DFT results

Formula	Symmetry	Case	Theory	Remark	Result	experimental value
NbZr6GdO16	P1, #1	-	DFT (r2SCAN)	-	bulk elastic modulus 187 GPa	-
HfAu2MgO4	Pbcm, #57	-	DFT (r2SCAN)	-	heat of formation -2.14 eV/atom	-
Ta7Ni3O19	P6_3/m, #176	-	DFT (r2SCAN)	-	cell volume per atom 11.7 Å^3/atom	-
Cd30Hg4Te	P3, #143	-	r2SCAN+rVV10	-	average surface energy of the equilibrium crystal shape 0.44 J/m2; area fraction of the dominant facet family in the Wulff shape 55 %; Wulff shape flatness 2.26; elongation of the equilibrium morphology 1; E_f of a 5 nm nanoparticle 0.092 eV/atom	-
SnAgNaTe2	Pnma, #62	-	r2SCAN+rVV10	-	mass per unit volume 5.82 g/cc; ΔE vs. competing phases 41 meV/atom; E_coh 2.99 eV/atom	-
V7S12	C2/m, #12	-	DFT (r2SCAN)	-	G 23 GPa; Young's modulus of elasticity 57 GPa	-
trirutile MoCr2O6	-	-	r2SCAN+U	-	G 109 GPa; Young's modulus of elasticity 282 GPa	-
Ti3AlNdPb3O12	R3c, #161	-	DFT (r2SCAN)	-	cell volume per atom 11.8 Å^3/atom	-
CdNH3F2	Cm, #8	-	r2SCAN+D4	-	cell volume per atom 10.0 Å^3/atom	-
Mo7VPd4N6	R3m, #160	-	DFT (r2SCAN)	-	heat of formation -0.47 eV/atom	-
NaCs2SiSe	P-42m, #111	(001) face	band alignment in G0W0 (on r2SCAN's bands)	-	ionization energy (G0W0) 2.48 eV; EA (G0W0, most stable surface) -0.02 eV	-
Ti3C2O2	R-3m, #166	-	DFT (r2SCAN)	-	mass per unit volume 4.37 g/cc; E_coh 6.87 eV/atom; electronic DOS g(E_F) 0.105 per eV per atom	-
Mo2TaTe5I	Pmmn, #59	(010) face	r2SCAN+rVV10	-	E_surf 0.19 J/m2	-
In3Dy4TlSe8	R-3m, #166	-	hybrid DFT (HSE06)	4f levels left out	calculated fundamental gap including spin–orbit effects 1.18 eV	-
tellurium trioxide	P2_1/m, #11	-	r2SCAN+rVV10	-	mass per unit volume 5.83 g/cc; ΔE vs. competing phases 35 meV/atom; E_coh 3.73 eV/atom	TeO3 (amorphous): density = 5.075 g/cm³
CsSr3Ni8Ge2As6	P4/mmm	-	DFT (r2SCAN)	-	cell volume per atom 19.4 Å^3/atom	-
Tl3BiSe3	R3m	-	DFT (r2SCAN)	-	G 7 GPa; Young's modulus of elasticity 18 GPa	-
InZnAsTe	Pmn2_1, #31	-	r2SCAN+rVV10	-	cell volume per atom 28.1 Å^3/atom	-
AlCuBO4	Pnma, #62	-	r2SCAN+U	-	maximum local magnetic moment 0.73 Bohr magnetons; magnetization 0.00 T; magnetic energy difference ΔE = E_other − E_FM (lowest-energy other order) -9 meV per magnetic atom	-
BiSnCo2VTi	I-4, #82	spin-restricted	DFT (r2SCAN)	-	mass per unit volume 8.90 g/cc; E_coh 4.22 eV/atom	-
InYS2	R-3m, #166	-	a search for surface states (r2SCAN+rVV10)	-	calculated part of the energy gap E_g taken up by surface states 0.00 eV; calculated in-gap extent of occupied surface states above the bulk VBM 0.00 eV; calculated intrusion of empty surface bands into the bulk gap 0.00 eV	-
PtPdSb2Se2	Pca2_1, #29	-	r2SCAN+rVV10	-	mass per unit volume 9.06 g/cc; ΔE vs. competing phases 47 meV/atom; E_coh 3.99 eV/atom; electronic DOS g(E_F) 0.45 per eV per atom	-
dinickel boride	Fm-3m, #225	-	DFT (r2SCAN)	-	cell volume per atom 9.3 Å^3/atom	Ni2B (I4/mcm): volume = 8.82 Å³/atom (diffraction)
PtMo5Ge2	I4/mcm, #140	(101) face	DFT (r2SCAN)	-	work function 4.59 eV	-
K2CaBr4	Pbam	-	r2SCAN+rVV10	-	bulk elastic modulus 19 GPa	-
CuSc3O6	P-1	-	DFT (r2SCAN)	-	calculated E_g^dir 0.54 eV	-
Ga2(CO3)3	R-3c	-	hybrid DFT (HSE06)	-	cell volume per atom 11.3 Å^3/atom	-
SrCa(O2)2	P2/c	-	DFT (r2SCAN)	-	mass per unit volume 4.02 g/cc; ΔE vs. competing phases 10 meV/atom; E_coh 4.66 eV/atom	-
Cu2Ba3O	P-6m2, #187	-	r2SCAN+rVV10	-	cell volume per atom 28.2 Å^3/atom	-
Ta4Sb	P4/nmm	-	DFT (r2SCAN)	-	bulk elastic modulus 74 GPa	-
InBa4N2	C2/m, #12	-	r2SCAN+rVV10	-	heat of formation -0.58 eV/atom	-
YNdSeS2	Pnma, #62	-	HSE06+D3	-	heat of formation -2.41 eV/atom	-